Computed values

compound	symmetry	system	lab value	theory	remark	result
Ba₂ZrTiO₆	No. 123	(110) plane strained biaxially by +2%	-	PBE	-	volume 15 Å³/atom
CaSrTi₂O₆	No. 38	(001) plane strained biaxially by -3%	-	r2SCAN	doubtful	harmonic average of the effective mass of holes over crystal directions 1.318 m_e; E(ε) − E(0) 26.27 meV atom⁻¹
KLaZrTiO₆	No. 82	(001) plane strained biaxially by +3%	-	r2SCAN	-	E(ε) − E(0) 20.72 meV atom⁻¹; avg. in-plane stress (+ = tension) 8.509 GPa
Zn₅S₃Se₂	No. 160	external pressure of 3 GPa	-	PBEsol	-	harmonic average of the effective mass of holes over crystal directions 0.335 m_e
vacancy-ordered double perovskite Cs₂TeI₆	-	-	-	PBE	-	volume 45 Å³/atom
In3AuSn	Cm	+1.2% biaxial strain in the (001) plane	-	PBEsol	-	lattice parameter along the a axis 22.37 Å; b-axis length 3.539 Å; unit cell dimension c 3.121 Å; ρ 9.006 g/cm^3; mean distance to the closest neighbouring atom 3.016 Å; shortest Sn–neighbor distance in the first coordination shell 3.121 Å
SiGe	No. 166	in the unit cell of SiSn	-	optB88-vdW	doubtful	N(E) within ~0.2 eV of E_F 0.054 states/eV per atom
PtPd₂NiSi₄	No. 6	-	-	PW91	-	E_form -0.5 eV per atom
LiNiIrO₄	No. 1	-	-	r2SCAN	-	largest local magnetic moment (spin contribution) 1.670 μ_B
GeSiO₄	No. 82	(110) plane strained biaxially by +1.2%	-	r2SCAN	doubtful	harmonic average of the effective mass of holes over crystal directions 4.938 m_e
Ba2Ti2Se3Te3	P-6m2	-	-	PBE	-	E_form -1.3 eV per atom
Sc₃B₅N₈	No. 156	-	-	r2SCAN+D3(BJ)-ATM+SOC	-	N(E) within ~0.4 eV of E_F 0.252 states/eV per atom
Co₂Ni₂Cu	No. 166	(0001) plane strained biaxially by +1.5%	-	PET-OMat-S (machine-learned potential)	-	E(ε) − E(0) 5.972 meV atom⁻¹; avg. in-plane stress (+ = tension) 5.591 GPa
ZrSnS4	-	sheet, -0.5% biaxial strain in its plane	-	HSE06@PBE	-	electron affinity (EA) 6.1 eV
CrF2	P21/c	+2.4% biaxial strain in the (100) plane	-	LDA	-	magnetic moment per atom 1.3 Bohr magnetons per atom
Ba2BiTaO6	C2/m	-	-	PBE	-	energy per atom referenced to the R3̄ structure -0.44 meV atom⁻¹
KO₄I	No. 216	-	KO4I (I41/a): volume = 17.49 Å³/atom (diffraction)	PBE	-	volume 25 Å³/atom
ScF3	R-3c	-	ScF3 (Pm-3m): volume = 16.15 Å³/atom (300 K, diffraction)	PBE	-	volume 17 Å³/atom
β-Ge₃N₄	No. 176	(0001) plane strained biaxially by -4.5%	-	PBEsol	-	volume 12 Å³/atom
InS	-	two-dimensional (2D) nanosheet, in the unit cell of InSe	-	PBE0@PBE	-	calculated minimum direct band gap 3.631 eV
B2 ScRu	No. 221	(111) plane strained biaxially by +1%	-	PET-OMAD-S (machine-learned potential)	-	lowest zone-center optical phonon frequency (negative if imaginary) 208.4 cm-1
Zr₂NCl	No. 187	(0001) plane strained biaxially by +2.4%	-	PBE	-	volume 16 Å³/atom
In3GaS4	Cm	on the lattice of In3GaSe4	-	PBE+D3(BJ)	-	harmonic average of the effective mass of holes over crystal directions 0.294 m_e
InGaScAlO6	R3	+1% uniaxial strain along [0001]	-	PBEsol	-	m_e* 0.35 m_e
Ge₂SSe	-	two-dimensional (2D) nanosheet, biaxially strained in plane by +2%	-	r2SCAN	doubtful: it relaxed to a cell whose proportions differ from the given one's by over 8%	E(ε) − E(0) 4.987 meV atom⁻¹; average in-plane stress (tensile positive) 0.867 N/m
InAlO₃	No. 12	-	-	PBE	-	m_e* 0.29 m_e
SrBaHfZrO6	P4/mmm	-	-	MACE-MPA-0 (machine-learned potential)	-	E_form -3.4 eV per atom
Pb2TiSnO6	Pmm2	-0.75% biaxial strain in the (001) plane	-	SevenNet-l3i5 (machine-learned potential)	-	volume 14 Å³/atom
SnGe	No. 160	(0001) plane strained biaxially by -1.6%	-	MACE-MPA-0 (machine-learned potential)	-	E(ε) − E(0) 3.807 meV atom⁻¹; avg. in-plane stress (+ = tension) -1.357 GPa
CdS	No. 186	in the unit cell of CdSe	unstrained CdS (P63mc): electron mass = 0.2 m_e (300 K)	mBJ	-	m_e* 0.25 m_e
rutile VO₂	-	-	-	LDA	-	magnetic moment per atom 0.3 Bohr magnetons per atom
Mn6IrNiN2	P4/mmm	-	-	r2SCAN	-	volume 10 Å³/atom